Computed values

Crystal & Symmetry & System & experimental value & Theory & Remark & Result \\
\hline
tetragonal CoNi$_{6}$Cu & P4/mmm & -0.8% uniaxial strain along [001] & - & GGA-PBEsol & - & lattice constant a 3.484 Å; c lattice constant 6.892 Å; mass per unit volume 9.422 g/cm³; ⟨d$_{NN}$⟩ 2.439 Å; shortest Cu–neighbor distance in the first coordination shell 2.463 Å; longest Cu bond length in the first coordination shell 2.469 Å \\
tetragonal Cu$_{2}$CdSnO$_{4}$ & P4mm & - & - & vdW-DF-C09 & - & volume per atom 13.1 Å^3/atom \\
cubic BaHg & Pm$\bar{3}$m & -1% biaxial strain in the (001) plane & - & GGA-PBE & - & volume per atom 36.9 Å^3/atom \\
marcasite iron disulfide & - & +2% biaxial strain in the (001) plane, other dimensions held & unstrained FeS2 (Pnnm): highest zone-centre phonon 455 cm⁻¹ (Raman scattering) & GGA-PBE & without LO-TO splitting & highest-frequency Γ mode without LO–TO splitting 425 cm-1 \\
hexagonal ThHg$_{2}$ & P6$_{3}$/mmc & -2.4% biaxial strain in the (10-10) plane & - & r2SCAN meta-GGA & - & lowest zone-centre optic mode frequency (negative when imaginary) 58.84 cm-1 \\
In3BP2As2 & Pmm2 & - & - & r2SCAN meta-GGA & - & mass per unit volume 5.145 g/cm³; ⟨d$_{NN}$⟩ 2.323 Å; lattice constant a 3.948 Å; cell length b 8.063 Å; c lattice constant 5.749 Å; average B-site bond length (4 nearest neighbors) 2.167 Å \\
tetragonal ZrVC$_{2}$ & P4/mmm & - & - & r2SCAN meta-GGA & doubtful: it includes the strain energy of another functional's geometry & heat of formation -0.58 eV per atom \\
rhombohedral Mg$_{2}$Zn$_{3}$O$_{5}$ & R$\bar{3}$m & +2% uniaxial strain along [11-20] & - & PET-OMAD-S (machine-learned potential) & - & volume per atom 9.7 Å^3/atom \\
tetragonal Mn$_{6}$ZnGaC$_{2}$ & P4/mmm & - & - & GGA-PBEsol & - & heat of formation -0.12 eV per atom \\
β′-TaRu & - & +1% biaxial strain in the (110) plane & - & GGA-PBEsol & - & strain component in the direction normal to (110) -1.197 % \\
indium monoselenide & - & freestanding sheet, -1.6% uniaxial strain in its plane, at right angles to a shortest lattice vector & - & GGA-PBE & - & IP 5.97 eV \\
trigonal TaNb$_{3}$S$_{4}$Se$_{4}$ & P3m1 & +3.6% biaxial strain in the (0001) plane, other dimensions held & - & PBE+D3(BJ) & doubtful: the average over energy may be far from the value at the Fermi level itself, and can even change the other way & DOS near E$_{F}$ (about ±0.4 eV) 0.701 states/eV per atom \\
VMoCo2Si2 & P-4m2 & - & - & SevenNet-l3i5 (machine-learned potential) & - & lowest zone-centre optic mode frequency (negative when imaginary) 136.3 cm-1 \\
alpha-AlF3 & R-3c & at 8 GPa & AlF3 (R-3c) at ambient pressure: band gap 11.0 eV (approximate value) & mBJ & - & theoretical band-gap energy 11.63 eV \\
CsCl-type lithium auride & Pm$\bar{3}$m & +1.5% shear strain between [001] and [110] & - & GGA-PBEsol & - & DOS near E$_{F}$ (about ±0.2 eV) 0.249 states/eV per atom; elastic strain energy 0.534 meV per atom; stress in shear 0.787 GPa \\
Heusler TiCo$_{2}$Sn & - & +2% uniaxial strain along [110], other dimensions held & - & GGA-PBEsol & - & ⟨d$_{NN}$⟩ 2.597 Å; shortest Sn–neighbor distance in the first coordination shell 2.605 Å; longest Sn bond length in the first coordination shell 2.629 Å \\
rhombohedral Ga$_{4}$Se$_{3}$S & R3m & - & - & PET-OMat-S+D3(BJ) (machine-learned potential) & - & volume per atom 23.7 Å^3/atom \\
hexagonal HfZrNi$_{6}$ & P$\bar{6}$m2 & -1% biaxial strain in the (10-10) plane & - & GGA-PBEsol & - & c lattice constant 4.199 Å; mass per unit volume 10.45 g/cm³; ⟨d$_{NN}$⟩ 2.476 Å; shortest Zr–neighbor distance in the first coordination shell 2.585 Å; longest Zr bond length in the first coordination shell 2.646 Å; strain component in the direction normal to (10$\bar{1}$0) 0.871 % \\
orthorhombic PtGe$_{3}$S$_{2}$Se$_{2}$ & Imm2 & - & - & rVV10 & - & DOS near E$_{F}$ (about ±0.2 eV) 0.283 states/eV per atom \\
AlB5P6 & P-62m & at 6 GPa & - & PBE+D4 & doubtful & DOS near E$_{F}$ (about ±0.4 eV) 0.117 states/eV per atom \\
cubic CaGa$_{5}$ & F$\bar{4}$3m & - & - & PBE+D4 & - & D(E$_{F}$) 0.584 states/eV per atom \\
tetragonal Mg$_{2}$ZrTiO$_{6}$ & P4/mmm & - & - & AM05 & doubtful & harmonic average of the effective mass of holes over crystal directions 1.615 m₀ \\
rhombohedral V$_{2}$Te$_{3}$ & R$\bar{3}$ & +2% biaxial strain in the (0001) plane & - & GGA-PBE & - & lattice constant a 6.992 Å; c lattice constant 18.13 Å; mass per unit volume 6.293 g/cm³; ⟨d$_{NN}$⟩ 2.768 Å; shortest V–neighbor distance in the first coordination shell 2.765 Å; longest V bond length in the first coordination shell 3.050 Å \\
orthorhombic Co$_{3}$IrCr$_{3}$C$_{7}$ & Cmcm & - & - & GGA-PBE & - & volume per atom 9.6 Å^3/atom \\